Computed values

Formula, Space group, Case, Theory, Remark, Highest-frequency Γ mode without LO–TO splitting [cm⁻¹], experiment
ordered AlSe0.5S0.5, P-6m2, on the lattice of Ga2SeS, PBE+D3(BJ), without LO-TO splitting, 477, -
cubic perovskite NaMgF3, -, -, r²SCAN+D3(BJ)-ATM, without LO-TO splitting, 572, -
alpha-MnS, Fm-3m, at 12 GPa, LDA, not the ground state; without LO-TO splitting, 339, "MnS (rock salt, Fm-3m) at ambient pressure: highest zone-centre phonon = 185 cm⁻¹ (infrared reflectance)"
GaSe, -, "sheet, +1.5% uniaxial strain along a shortest lattice vector", LDA, without LO-TO splitting, 311, -